Computed values

MN15-L gives Ag3In2GaO6 [C2/m] a theoretical bandgap of 0.73 eV.

DFT (LDA) predicts that LiSScTe [R-3m] has a theoretical bandgap of 1.23 eV.

r2SCAN50 gives OSe3Te [P1] (-2% biaxial strain in the (010) plane) a theoretical bandgap of 4.46 eV.

Measurements on In0.75Ga0.25As (alloy, F-43m) find a band gap of 0.57 eV (13 K, photoluminescence). hybrid DFT (HSE06) predicts that ordered In0.75Ga0.25As [P3m1] has a theoretical bandgap of 0.35 eV.